First-principles data

crystal, symmetry, case, functional, remark, result, experiment
rock salt VN, No. 225, -, DFT (PBEsol), -, electronic density of states near the Fermi level (within about 0.2 eV) 0.813 states/eV per atom; average Fermi velocity 4.377 10⁵ m/s; single-crystal elastic constant C12 171.2 GPa; single-crystal elastic constant C44 133.0 GPa, "VN (Fm-3m): C12 = 135 GPa (film, line-focus acoustic microscopy), C44 = 133 GPa (film, line-focus acoustic microscopy)"
Ga2InBAs4, No. 156, -, DFT-LDA, -, electronic density of states near the Fermi level (within about 0.2 eV) 0.075 states/eV per atom, -
TiNbBr6, Fm-3m, at 1 GPa, DFT-LDA, -, electronic density of states near the Fermi level (within about 0.2 eV) 0.609 states/eV per atom; maximum site-projected spin moment 0.000 Bohr magnetons, -
rutile-type WO2, -, -, LDA (VWN), -, electronic density of states near the Fermi level (within about 0.2 eV) 0.266 states/eV per atom, -
MoAsI, No. 160, -, r²SCAN+rVV10, -, electronic density of states near the Fermi level (within about 0.2 eV) 0.218 states/eV per atom; average Fermi velocity 3.480 10⁵ m/s, -
ZnGeO3, No. 160, -, DFT (PBEsol), -, electronic density of states near the Fermi level (within about 0.2 eV) 0.136 states/eV per atom, -
Pd, No. 63, -, DFT (PBEsol), -, electronic density of states near the Fermi level (within about 0.2 eV) 1.646 states/eV per atom; average Fermi velocity 3.179 10⁵ m/s; energy per atom referenced to the I4/mmm structure 123.4 meV/atom, -
BiMgBaCl, No. 129, at 0.5 GPa, RPBE, -, electronic density of states near the Fermi level (within about 0.2 eV) 0.234 states/eV per atom, -
Co2Ru2TiTa, No. 44, -, DFT (PBEsol), -, electronic density of states near the Fermi level (within about 0.2 eV) 1.208 states/eV per atom, -
HfZrSe4, R-3m, -, DFT (PBE), -, electronic density of states near the Fermi level (within about 0.2 eV) 0.312 states/eV per atom, -
R8 Ge, R-3, -, DFT (PBEsol), doubtful, electronic density of states near the Fermi level (within about 0.2 eV) 0.130 states/eV per atom, -
Sn2NiAg5, No. 25, -, vdW-DF2, -, electronic density of states near the Fermi level (within about 0.2 eV) 0.415 states/eV per atom, -